First-principles data

Formula	Space group	Functional	Remark	Calculated Eg [eV]	experiment
MgV4S8	R-3m	DFT-HSE06	-	0.00	-
Ag9Zn2In	P4/mmm, tetragonal	DFT-r2SCAN	-	0.00	-
Sr10Cu5W4MoO30	I4/m	DFT-r2SCAN	-	0.90	-
Ca8NiCu2	C2/m	r2SCAN+rVV10	-	0.00	-
Hf2TiPd4Sb4	I-42m, tetragonal	DFT-r2SCAN	-	0.70	-
KAgBe2F6	C2/c, monoclinic	DFT-HSE06	-	5.12	-
Ba7Sb3O2	I4/mmm, tetragonal	r2SCAN+rVV10	-	0.00	-
Cs2U3WO12	C2/m, monoclinic	DFT-HSE06	-	2.91	-
CsCoSbCl6	P312, trigonal	DFT-HSE06	-	3.48	-
Na3BaSr2Bi3	Amm2, orthorhombic	DFT-HSE06	-	0.89	-
Ba2Ag4SnGe3	P-4m2, tetragonal	DFT-HSE06	-	0.00	-
NaPdBr4	P2_1/c, monoclinic	DFT-HSE06	-	1.50	-
C13H3BBr6F2N2S	P-1, triclinic	DFT-HSE06	-	1.89	-
SrIr2GeSi	I4mm, tetragonal	DFT-HSE06	-	0.00	-
Sr3In2Bi4	Pnnm, orthorhombic	r2SCAN+rVV10	-	0.00	-
Cs3ScF6	P2_1/c, monoclinic	DFT-HSE06	-	8.49	-
Sr2Mn3O8	C2/m	DFT-HSE06	-	3.26	-
ZnNiO2	R-3m, rhombohedral	DFT-HSE06	-	3.32	-
C14H8CuF4O5	P-1	DFT-HSE06	-	3.55	-
Ti2Se3	R-3, rhombohedral	DFT-HSE06	-	0.65	-
RaAmF5	C2/c	DFT-HSE06	-	3.80	-
TmIn3	Pm-3m	DFT-r2SCAN	4f levels left out	0.00	band gap = 0 eV (metallic, no gap)
Ho2(CO3)3	I2_13, cubic	DFT-r2SCAN	4f levels left out	6.55	-
Ni2MnS6	C2/m, monoclinic	DFT-HSE06	-	0.48	-
CsLiAuSb	R3m, rhombohedral	DFT-HSE06	-	0.00	-
Li2CaNpCl8	P-1	DFT-HSE06	-	3.51	-
K3NaSe4	Immm	DFT-HSE06	-	1.27	-
AgFeMo2O8	C2/c	DFT-HSE06	-	2.90	-
Sc3Pd4Cd	R-3m, rhombohedral	DFT-r2SCAN	-	0.00	-
EuGa3(BO3)4	C2, monoclinic	DFT-HSE06	-	2.80	-
Cs2Mo2O7	C2/m, monoclinic	DFT-HSE06	-	5.16	-
Ca3Hf3MoN8	R-3m, rhombohedral	DFT-HSE06	-	1.11	-